Task: estimate the PET-OMAD-S+D3(BJ) (machine-learned potential) result for ordered Cd$_{0.75}$Zn$_{0.25}$Se in Cm, No. 8.
Answer: lowest optical phonon at the zone centre (negative if imaginary) 30.08 cm⁻¹

Q: What does MACE-MPA-0 (machine-learned potential) give for neutral interstitial N in Li$_{3}$Cu$_{2}$O$_{4}$ in C2/m, No. 12 (27-atom cell, from the pure elements)?
A: The formation energy is 2.93 eV.

Task: estimate the rev-vdW-DF2 result for P at the S position in ordered MoS$_{0.5}$Te$_{1.5}$ in P3m1, No. 156 (1 in 4).
Answer: lattice constant a 3.452 Å, lattice constant c 13.44 Å, mean distance from the doped site to its 3 nearest neighbours 2.443 Å and change in volume per atom -0.494 %

Task: estimate the DFT-PBEsol result for Cl substituting for Te in Mg3ZnTe4 in P-43m (1 in 16) (remark: doubtful).
Answer: substitution energy 0.11 eV

Task: estimate the DFT-PBEsol result for scheelite-type silver perrhenate.
Answer: volume 13.5 Å³/atom
In experiments on it, the volume is 14.18 Å³/atom (297 K, diffraction).

Task: estimate the DFT-PBEsol result for NiFe (11-20) in R-3m, No. 166 (4.9 Å film).
Answer: mean distance to the nearest neighbour 2.394 Å, distance between the film's outermost nuclei 3.640 Å and shortest distance between two atoms 2.368 Å

Q: What does DFT-PBEsol give for a (111) film of CaF2 (about 13 Å thick, with Br for the outermost F)?
A: The ionization energy is 7.53 eV.

Task: estimate the DFT-PBE result for K$_{8}$SnPbI$_{12}$ in P2/m, No. 10.
Answer: hole mass (harmonic mean over directions) 2.064 m_e

Q: What does PBE+D3(BJ) give for Sb at the Te position (site 2 of 4) in molybdenum ditelluride (MoTe$_{2}$) in P2$_{1}$/m, No. 11 (12.5% Sb)?
A: The density of states within about 0.4 eV of the Fermi level is 0.374 states/eV per atom.

Q: What does DFT-r2SCAN give for cubic boron arsenide (110) (11.8 Å film)?
A: The calculated band gap is 0.43 eV.
In experiments on BAs (cubic, F-43m), the band gap is 2.1 eV (single crystal, (110) face, approximate, interior of cleaved surface, p-type, possible tip-induced band bending, scanning tunnelling spectroscopy).

Task: estimate the PBE+D2 result for the (100) surface of CaPd2Si2 in I4/mmm (8.3 Å film) (remark: doubtful).
Answer: density of states within about 0.2 eV of the Fermi level 0.598 states/eV per atom

Q: What does PET-OMat-S (machine-learned potential) give for Pb4S2SeTe in C2/m?
A: The bulk modulus is 47 GPa.